Computed values

InGa$_{2}$As$_{3}$ (space group Imm2), -0.5% biaxial strain in the (010) plane | GFN1-xTB (tight binding) | lowest optical phonon at the zone centre (negative if imaginary) 36.21 cm⁻¹
ordered CdS$_{0.5}$Te$_{0.5}$ (space group P3m1) | revPBE+D3 | lowest optical phonon at the zone centre (negative if imaginary) 26.85 cm⁻¹
WSSe, freestanding sheet, -0.8% biaxial strain in its plane | GFN1-xTB (tight binding) | lowest optical phonon at the zone centre (negative if imaginary) 214.3 cm⁻¹
ordered In$_{0.5}$Ga$_{0.5}$As (space group P3m1), +1.6% biaxial strain in the (0001) plane | MACE-MPA-0 (machine-learned potential) | lowest optical phonon at the zone centre (negative if imaginary) 39.98 cm⁻¹
Al2NP (space group P3m1), -0.75% biaxial strain in the (10-10) plane | MACE-MPA-0 (machine-learned potential) | lowest optical phonon at the zone centre (negative if imaginary) 161.4 cm⁻¹
ordered W$_{0.5}$Mo$_{0.5}$Te$_{2}$ (space group P$\bar{6}$m2) | rev-vdW-DF2 | lowest optical phonon at the zone centre (negative if imaginary) 23.72 cm⁻¹
VS2, sheet | DFT (LDA) | lowest optical phonon at the zone centre (negative if imaginary) 251.4 cm⁻¹
LaAu (space group Cmcm), at 0.5 GPa | WC | lowest optical phonon at the zone centre (negative if imaginary) 63.14 cm⁻¹
lithium persulfide (space group P6$_{3}$/mmc) | DFT-PBEsol | lowest optical phonon at the zone centre (negative if imaginary) 53.42 cm⁻¹
CuCo$_{3}$ (space group R$\bar{3}$m) | PET-OMat-S (machine-learned potential) | lowest optical phonon at the zone centre (negative if imaginary) 92.14 cm⁻¹
SnSi$_{6}$C$_{7}$ (space group I$\bar{4}$m2) | PET-OMat-S (machine-learned potential) | lowest optical phonon at the zone centre (negative if imaginary) 115.2 cm⁻¹
yttrium orthoscandate (space group P3m1) | DFT-PBEsol | lowest optical phonon at the zone centre (negative if imaginary) 158.2 cm⁻¹ | mean electronic relative permittivity 4.831 | long-wavelength refractive index (mean over directions) 2.198 | birefringence (extraordinary less ordinary index) -0.066
LiMgBi (space group P4/nmm) | DFT-r2SCAN | lowest optical phonon at the zone centre (negative if imaginary) 51.27 cm⁻¹
ordered SnS$_{0.5}$Se$_{0.5}$ (space group P4/mmm), -0.8% uniaxial strain along [100] | SevenNet-0 (machine-learned potential) | lowest optical phonon at the zone centre (negative if imaginary) -121.3 cm⁻¹
LiNiAl2 (space group Fm-3m) | DFT-PBE | lowest optical phonon at the zone centre (negative if imaginary) 210.8 cm⁻¹
ordered Hf$_{0.4}$Zr$_{0.6}$S$_{2}$, freestanding sheet, +2.4% biaxial strain in its plane | PET-MAD-S 1.6 (machine-learned potential) | lowest optical phonon at the zone centre (negative if imaginary) 30.24 cm⁻¹
InBN$_{2}$ (space group P3m1) | PET-OMAD-S (machine-learned potential) | lowest optical phonon at the zone centre (negative if imaginary) 189.1 cm⁻¹
beta-trisilicon tetranitride, +1.6% biaxial strain in the (11-20) plane | DFT-PBEsol | lowest optical phonon at the zone centre (negative if imaginary) 171.0 cm⁻¹ | mean electronic relative permittivity 4.356; vs experimental value: unstrained Si3N4 (P63/m): electronic permittivity = 4
zirconium oxide (space group Pca2$_{1}$) | rigid-ion Morse (force field) | lowest optical phonon at the zone centre (negative if imaginary) 183.8 cm⁻¹
SbGaPAs (space group P3m1) | DFT-PBEsol | lowest optical phonon at the zone centre (negative if imaginary) 29.45 cm⁻¹
ZrSnO$_{4}$ (space group Cmmm), -3% biaxial strain in the (010) plane, other dimensions held | MACE-MPA-0 (machine-learned potential) | lowest optical phonon at the zone centre (negative if imaginary) 62.36 cm⁻¹
Bi3Sb (space group Pm) | DFT-PBEsol | lowest optical phonon at the zone centre (negative if imaginary) 23.12 cm⁻¹
MgIn$_{2}$GeO$_{6}$ (space group P$\bar{6}$m2) | MACE-MPA-0 (machine-learned potential) | lowest optical phonon at the zone centre (negative if imaginary) 65.15 cm⁻¹
ordered AlP$_{0.2}$As$_{0.8}$ (space group I$\bar{4}$), -1.5% biaxial strain in the (001) plane | PET-OMat-S+D3(BJ) (machine-learned potential) | lowest optical phonon at the zone centre (negative if imaginary) 110.0 cm⁻¹